{"formula": "LiF2H", "sg": "R-3m", "case": "O on the F site, 1 of 16 replaced", "xc": "DFT-HSE06", "remark": "doubtful: the run may have ended in a false, metastable or unconverged electronic or spin state", "theoretical widest gap near the Fermi level [eV]": 6.467}
{"formula": "ordered HgGeP1.5As0.5", "sg": "C2", "xc": "HISS", "theoretical widest gap near the Fermi level [eV]": 1.033, "theoretical gap between filled and empty levels [eV]": 1.033}
{"formula": "ferroelectric lithium tantalate", "sg": "R3c", "xc": "B3PW91", "theoretical widest gap near the Fermi level [eV]": 5.648, "theoretical gap between filled and empty levels [eV]": 5.648, "experiment": "band gap 4.6 eV"}
{"formula": "ordered W0.25Mo0.75S0.5Se1.5", "sg": "Pmm2", "xc": "r2SCAN+rVV10", "theoretical widest gap near the Fermi level [eV]": 0.891, "theoretical gap between filled and empty levels [eV]": 0.891}
{"formula": "Sn4PtS10", "sg": "P-3m1", "xc": "HISS", "theoretical widest gap near the Fermi level [eV]": 1.914, "theoretical gap between filled and empty levels [eV]": 1.914}
{"formula": "delafossite ScCuO2", "sg": "R-3m", "case": "Fe on the Cu site, 1 of 7 replaced", "xc": "vdW-DF", "remark": "doubtful: the run may have ended in a false, metastable or unconverged electronic or spin state", "theoretical widest gap near the Fermi level [eV]": 0.769, "theoretical gap between filled and empty levels [eV]": 0.000, "experiment": "undoped ScCuO2 (3-layer polytype, R-3m): optical gap 3.88 eV (powder, UV-vis absorption spectra)"}
{"formula": "zinc silicate phase II", "case": "Te on the Si site, 1 of 4 replaced", "xc": "DFT-r2SCAN", "theoretical widest gap near the Fermi level [eV]": 2.714, "theoretical gap between filled and empty levels [eV]": 2.714, "experiment": "undoped Zn2SiO4 (willemite, R-3): band gap 5.4 eV"}
{"formula": "calcium hexafluorotitanate", "sg": "R-3", "case": "Ta on the Ti site, 1 of 4 replaced", "xc": "DD-PBE0", "theoretical widest gap near the Fermi level [eV]": 7.752, "theoretical gap between filled and empty levels [eV]": 2.445, "largest spin moment on one atom [μB]": 0.808}
{"formula": "rutile SnO2", "sg": "P42/mnm", "case": "Na substituting for Sn, 25% Na", "xc": "DFT-HSE06", "remark": "doubtful", "theoretical widest gap near the Fermi level [eV]": 1.125, "experiment": "undoped SnO2 (rutile, P42/mnm): band gap 3.59 eV"}
{"formula": "keatite (SiO2)", "sg": "P43212", "case": "B substituting for Si (site 1 of 2), 1 in 12", "xc": "DFT-HSE06", "theoretical widest gap near the Fermi level [eV]": 5.412, "theoretical gap between filled and empty levels [eV]": 1.897, "net spin moment of the cell [μB]": 1, "largest spin moment on one atom [μB]": 0.383, "experiment": "undoped SiO2 (phase not stated): band gap 9.0 eV (300 K)"}
{"formula": "ZnTeMoO6", "sg": "P2_12_12", "case": "W on the Mo site, 1 of 4 replaced", "xc": "HISS", "theoretical widest gap near the Fermi level [eV]": 4.679, "theoretical gap between filled and empty levels [eV]": 4.679}
{"formula": "manganese germanium nitride", "sg": "Pna2_1", "case": "Sb on the Ge site, 1 of 8 replaced", "xc": "HISS", "remark": "doubtful: the run may have ended in a false, metastable or unconverged electronic or spin state", "theoretical widest gap near the Fermi level [eV]": 1.725, "theoretical gap between filled and empty levels [eV]": 0.935, "experiment": "undoped MnGeN2 (Pna21): band gap 2.5 eV (powder, diffuse reflectance)"}
{"formula": "CaBiBS4", "sg": "P-1", "case": "neutral Ca self-interstitial, 28-atom supercell", "xc": "HISS+SOC", "theoretical widest gap near the Fermi level [eV]": 1.882, "theoretical gap between filled and empty levels [eV]": 1.882}
{"formula": "ordered AlP0.25Sb0.75", "sg": "R3m", "case": "neutral Sb vacancy (site 1 of 3), 32-atom supercell", "xc": "LAK", "theoretical widest gap near the Fermi level [eV]": 0.261, "theoretical gap between filled and empty levels [eV]": 0.000}
{"formula": "LiNbO3-type magnesium titanate", "case": "Sc on the Ti site, 1 of 8 replaced", "xc": "DFT-r2SCAN", "theoretical widest gap near the Fermi level [eV]": 3.728, "theoretical gap between filled and empty levels [eV]": 0.000, "experiment": "undoped MgTiO3 (geikielite, R-3): band gap 3.7 eV"}
{"formula": "LT-TiPtGe", "xc": "DD-r2SCANH", "theoretical widest gap near the Fermi level [eV]": 1.412, "theoretical gap between filled and empty levels [eV]": 1.412}
{"formula": "BSeS", "sg": "P-1", "case": "neutral Li interstitial, 36-atom supercell", "xc": "HSE06+D3(BJ)", "theoretical widest gap near the Fermi level [eV]": 1.474, "theoretical gap between filled and empty levels [eV]": 1.474, "net spin moment of the cell [μB]": 1, "largest spin moment on one atom [μB]": 0.209}
{"formula": "BaHgSnS4", "sg": "Ama2", "case": "neutral Hg self-interstitial, 28-atom supercell", "xc": "DFT-PBEsol", "theoretical widest gap near the Fermi level [eV]": 1.446, "theoretical gap between filled and empty levels [eV]": 1.446, "experiment": "undoped BaHgSnS4 (Ama2): band gap 2.77 eV (powder)"}
{"formula": "CaTaNO2", "sg": "I4/mcm", "xc": "DFT-PBEsol", "theoretical widest gap near the Fermi level [eV]": 1.130, "theoretical gap between filled and empty levels [eV]": 1.130, "experiment": "CaTaNO2 (Pnma): optical gap 2.48 eV (powder, 298 K, approximate absorption onset, UV-Vis reflectance)"}
{"formula": "Sr2Ag2ZrS5", "sg": "C2/m", "xc": "DD-RSH-CAM+SOC", "theoretical widest gap near the Fermi level [eV]": 1.470, "theoretical gap between filled and empty levels [eV]": 1.470}
{"formula": "ordered MgS0.25Te0.75", "sg": "Pmn2_1", "case": "Sb on the Mg site (site 3 of 3), 1 of 16 replaced", "xc": "r2SCAN+D3(BJ)-ATM", "remark": "doubtful", "theoretical widest gap near the Fermi level [eV]": 0.965}
{"formula": "Ag2Bi2O2SSe", "sg": "P4mm", "xc": "B1WC", "theoretical widest gap near the Fermi level [eV]": 1.294, "theoretical gap between filled and empty levels [eV]": 1.294}
{"formula": "copper thiophosphate", "sg": "Pmn2_1", "case": "Bi on the S site (site 2 of 3), 1 of 16 replaced", "xc": "PBEsol+U", "remark": "doubtful", "theoretical widest gap near the Fermi level [eV]": 0.462}
{"formula": "CaMgRuH6", "sg": "F-43m", "case": "Be on the Mg site, 1 of 8 replaced", "xc": "DFT-r2SCAN", "theoretical widest gap near the Fermi level [eV]": 2.741, "theoretical gap between filled and empty levels [eV]": 2.741}